PtAg$_2$O$_4$ in C2/m; r2SCAN meta-GGA; magnetic polarization J 0.26 T; spin polarisation at the Fermi level -82 %
AlCeCO in R$\bar{3}$m; r2SCAN meta-GGA; magnetic polarization J 0.009 T; spin polarisation at the Fermi level -24 %
Ga$_2$Cu$_2$HfY in P$\bar{6}$m2; r2SCAN meta-GGA; magnetic polarization J 0.078 T; spin polarisation at the Fermi level 6 %
Fe8Si2B3 in Pmmn; r2SCAN meta-GGA; magnetic polarization J 1.54 T; spin polarisation at the Fermi level -39 %
UScSr$_2$O$_6$ in P2$_1$/c; r²SCAN+U; magnetic polarization J 0.081 T
BaLa$_3$B$_4$O$_{12}$ in R32; r2SCAN meta-GGA; magnetic polarization J 0.039 T; spin polarisation at the Fermi level -93 %
Fe$_3$CuCs$_2$F$_{12}$ in P$\bar{1}$; r²SCAN+U; magnetic polarization J 0.12 T
IrY$_3$Ca in P2$_1$/m; r2SCAN meta-GGA; magnetic polarization J 0.047 T; spin polarisation at the Fermi level 4 %
MnFe$_2$Si in P4/mmm; r2SCAN meta-GGA; magnetic polarization J 1.81 T; spin polarisation at the Fermi level -25 %; vs experimental value: MnFe2Si (Fm-3m): saturation moment per atom = 0.4625 μB (2 K, spontaneous magnetization)
AlInSc$_3$ in Cmcm; r2SCAN meta-GGA; magnetic polarization J 0.017 T; spin polarisation at the Fermi level -19 %
Ba3Zn2Ga4 in P-6m2; r2SCAN meta-GGA; magnetic polarization J 0.006 T; spin polarisation at the Fermi level -16 %
RhAlPtO$_6$ in P$\bar{3}$1c; r2SCAN meta-GGA; magnetic polarization J 0.26 T; spin polarisation at the Fermi level -90 %
Be$_{23}$Ti$_6$ in Fm$\bar{3}$m; r2SCAN meta-GGA; magnetic polarization J 0.11 T; spin polarisation at the Fermi level 43 %
Yb2Cu(BO3)2 in C2/m; r2SCAN meta-GGA; magnetic polarization J 0.099 T; spin polarisation at the Fermi level -100 %
VGdB$_4$ in Pbam; r2SCAN meta-GGA; magnetic polarization J 1.32 T; spin polarisation at the Fermi level -26 %
Tl2Mn2TiS6 in C2/m; r2SCAN meta-GGA; magnetic polarization J 0.38 T; spin polarisation at the Fermi level 100 %